{"formula": "Ba2SiGeSe6", "sg": "C2, #5", "xc": "DFT-HSE06", "computed VBM–CBM gap [eV]": 2.44}
{"formula": "ordered In0.25Ga0.75N", "sg": "Pmm2, #25", "measured": "In0.25Ga0.75N (alloy, P63mc): band gap 2.55 eV (film, 105 nm, 295 K, optical transmission)", "xc": "DFT (LDA)", "computed VBM–CBM gap [eV]": 1.01}
{"formula": "RhCd2Zn3", "sg": "P4/mmm, #123", "xc": "PBEsol+DMFT", "computed VBM–CBM gap [eV]": 0.00}
{"formula": "Nb10FeRe", "sg": "I4/mmm, #139", "xc": "DFT-r2SCAN", "computed VBM–CBM gap [eV]": 0.00}
{"formula": "titanium trisulfide", "sg": "Cmcm, #63", "case": "(010) biaxial strain, ε = +1.5%", "measured": "unstrained TiS3 (P21/m): band gap 1.0 eV", "xc": "DFT (LDA)", "remark": "doubtful: the gap is so narrow that the bands may be crossed or inverted", "computed VBM–CBM gap [eV]": 0.10}
{"formula": "manganese hexafluorotitanate", "sg": "R-3, #148", "case": "lattice fixed to that of MnNiF6", "xc": "DFT-HSE06", "computed VBM–CBM gap [eV]": 3.76}
{"formula": "Pd3In", "sg": "Pm-3m, #221", "case": "(111) biaxial strain, ε = +1.5%", "xc": "DFT-HSE06", "computed VBM–CBM gap [eV]": 0.00}
{"formula": "In3VSe4", "sg": "I-43m, #217", "xc": "DFT-r2SCAN", "computed VBM–CBM gap [eV]": 1.43}